Calculated properties

intermetallic CoSc2 (space group I4/mcm); SevenNet-0 (machine-learned potential); energy of formation -0.31 eV per atom [experimental value: formation enthalpy = -80.09 kJ/mol (powder, direct synthesis calorimetry)]
Ag4SrAs2 (silver strontium arsenide) (space group R-3m); hybrid DFT (HSE06); energy of formation -0.39 eV per atom
ZnSiO3 (space group R3c); DFT-LDA; mean electronic relative permittivity 3.990; long-wavelength refractive index (mean over directions) 1.997; birefringence (extraordinary less ordinary index) -0.025 [experimental value: ZnSiO3 (amorphous): refractive index = 1.65 (at 589 nm)]
BaNaMg2In2 (space group P-3m1); DFT (r2SCAN); energy of formation -0.27 eV per atom
MgCd2AsClI2 (space group Pm), on the lattice of MgZn2AsClI2; DFT (r2SCAN); lowest optical phonon at the zone centre (negative if imaginary) 16.01 cm⁻¹; mean electronic relative permittivity 5.016; long-wavelength refractive index (mean over directions) 2.240
Ag2PbO2 (silver lead oxide) (space group C2/c), +1.2% biaxial strain parallel to (010); DFT-LDA; theoretical band gap 1.24 eV
Rb4HCl2Br (space group P2/m), +1% uniaxial strain along [100]; hybrid DFT (HSE06); theoretical band gap 4.42 eV
Li3NbO4 (lithium niobium oxide) (space group I-42m); GAM; mean electron mass 2.69 electron masses
CuAgCoBr4 (copper silver cobalt bromide) (space group I-4), uniaxial [110] strain of +3%; r2SCAN+rVV10; net moment 0.43 μB per atom
Ta4CN (space group I-4m2); DFT (PBEsol); bulk modulus 237 GPa
Bi2Se2IBr (space group Pm), uniaxial [001] strain of +0.8%; DFT-LDA; lowest optical phonon at the zone centre (negative if imaginary) 40.46 cm⁻¹
ordered Hf0.5Zr1.5Ag (space group P4mm); HISS; theoretical band gap 0.00 eV